Calculations on the (11-20) surface of TaNbN (P3m1) (6.2 Å film) with PW91 yield a work function of 3.1 eV.
Calculations on the neutral B vacancy in alpha-MoB2 (P6/mmm) (B-rich limit, 24-atom supercell) with PET-OMAD-S (machine-learned potential) yield a defect formation energy of -0.4 eV.
With DFT-PBE, we obtain for ordered Ga0.5Al0.5N(0 1 0) (Pmc21) (10.9 Å thick film) an ionization energy of 5.8 eV.
Calculations on rutile HfO2 with MACE-MPA-0 (machine-learned potential) yield a volume of 13 Å³/atom. In experiments on HfO2 (P21/c), the volume is 11.53 Å³/atom (diffraction).
With HSE06@PBE, we obtain for a film, in (110) orientation, of ZnO (film thickness ~10 Å) an ionization energy of 7.5 eV.
Calculations on a sheet of CdCl2 (R-3m) (5 layers) with PBE+D3(BJ) yield an electron affinity of 4.4 eV.
Calculations on ordered Zr0.25Ti1.75N (Amm2) with DFT-PBE yield a density of states within about 0.4 eV of the Fermi level of 0.533 states/eV per atom.
Calculations on the neutral Mo vacancy (next to 6 S) in ordered MoS1.5Se0.5 (P-3m1) (pure-element reservoirs, 36-atom supercell) with PET-OMat-S+D3(BJ) (machine-learned potential) yield a defect formation energy of 6.3 eV.
Calculations on Ge(1 1 0) (slab thickness 10.0 Å, H-passivated) with DFT-PBEsol yield a calculated smallest direct gap of 1.009 eV.
Calculations on a sheet of α-GeSe (Pnma) (3 layers) with HSE06@PBE yield an ionization energy of 4.8 eV. Measurements on GeSe (orthorhombic (GeS-type, Pnma)) find an ionisation energy of 5.47 eV (photoemission).
With DFT (LDA), we obtain for a free-standing 2D crystal of I-Cu2WS4 (3-layer slab) an electron affinity of 4.4 eV.
Calculations on hexagonal LaCl3(0001) (6.6 Å thick film) with HSE06@PBE yield an electron affinity of 1.4 eV.
With DFT-r2SCAN, we obtain for Ba4ScSbTa2O12 (P4/mmm) (remark: doubtful: it includes the strain energy of another functional's geometry) an energy of mixing from Ba2ScTaO6 and Ba2SbTaO6 in the P4/mmm structure of 13.93 meV/atom.
Calculations on the neutral Ni vacancy (3-fold site) in Ni20B6Sn3 (Fm-3m) (pure-element reservoirs, 29-atom supercell) with DFT-PBEsol yield a defect formation energy of 1.6 eV.
With DFT-PBE, we obtain for Hf2Zr2CN3 (R3m) an energy of formation of -1.6 eV/atom.
Calculations on the (100) surface of Mg5Se2Te3 (C2/m) (4.6 Å film) with PBEsol+D3 yield an ionization energy of 5.4 eV.
With DFT-PBEsol, we obtain for GaInO3(0001) (R-3) (18.8 Å thick film) a surface energy of 1.2 J/m2.
Calculations on neutral interstitial B in AlB2-type TaB2 (B-rich limit, 24-atom supercell) with DFT-PBEsol (remark: doubtful) yield a defect formation energy of 6.3 eV.
Calculations on a sheet of WSSe (R3m) (2 layers) with DFT-PBEsol yield a mean electron mass of 0.62 m_e.
Calculations on InGaP2 (Cm) with r2SCAN+rVV10 (remark: doubtful: it includes the strain energy of another functional's geometry) yield an energy of formation of -0.4 eV/atom.
With HSE06@PBE, we obtain for a free-standing 2D crystal of ordered MoSe1.25S0.75 (Cm) (1 layer thick) a calculated band gap of 2.0 eV.
With DFT-PBE, we obtain for rock salt LiCl a mean electronic relative permittivity of 2.958, a long-wavelength refractive index (mean over directions) of 1.720 and a birefringence (extraordinary less ordinary index) of 0.000. Experimentally, it has an electronic permittivity of 2.75 and a refractive index of 1.662 (at 589 nm, 298 K).
Calculations on I replacing Cl in H6AlO4Cl (C2/c) (1/4 substitution) with DFT-PBEsol yield a substitution energy of 1.1 eV.
With MACE-MPA-0 (machine-learned potential), we obtain for a neutral Nb-on-Ta antisite in ordered Ta0.5Nb0.5Ru3 (P4/mmm) (pure-element reservoirs, 32-atom supercell) a defect formation energy of 0.3 eV.